At the BEEF-vdW level, Co4Pd5Ni (P2/m) (remark: doubtful: it includes the strain energy of another functional's geometry) shows a formation energy of 0.11 eV per atom.
At the r²SCAN level, NaDySSe (R3m) shows a magnetic moment of 1.25 μB per atom.
At the PBEsol level, Mg6SnO8 (Fm-3m) shows a shear modulus (Hill average) of 94.88 GPa, a Young's modulus (Hill average) of 230.1 GPa, an elastic constant C11 of 229.2 GPa, an elastic constant C12 of 85.62 GPa and an elastic constant C44 of 114.3 GPa.
According to r²SCAN, FeCo4In5 (P4/mmm) (remark: doubtful) has a spin polarisation near the Fermi level of -38.70 %.
According to TM, Co6Al5Si (Cmmm) has a density of states within about 0.4 eV of the Fermi level of 0.430 states/eV per atom, a spin polarisation near the Fermi level of 48.93 % and a largest spin moment on one atom of 0.341 μB.
Measurements on YS (Fm-3m) find a C44 of 30 GPa, a Poisson's ratio of 0.284 (NaCl type, polycrystal), a longitudinal speed of sound of 5.79 km/s (from the elastic constants, on a single crystal), a transverse speed of sound of 3.18 km/s (from the elastic constants, on a single crystal) and a Debye temperature of 387 K (NaCl structure, from elastic constants, from measured elastic constants). According to r²SCAN, B1 YS has an elastic constant C44 of 26.19 GPa, a Poisson's ratio (Hill average) of 0.294, a longitudinal speed of sound in a polycrystal of 5.864 km/s, a transverse speed of sound in a polycrystal of 3.167 km/s and an elastic Debye temperature of 380.8 K.
According to HSE03, TiTa2W5 (Pm) has a density of states within about 0.2 eV of the Fermi level of 0.786 states/eV per atom.
According to PBEsol, BaPbSn2O6 (Amm2) (+1% biaxial strain in the (001) plane, other dimensions held) has a hole mass (harmonic mean over directions) of 1.370 m_e, an energy relative to the unstrained cell of 2.535 meV/atom and a mean in-plane stress, positive in tension of 3.110 GPa.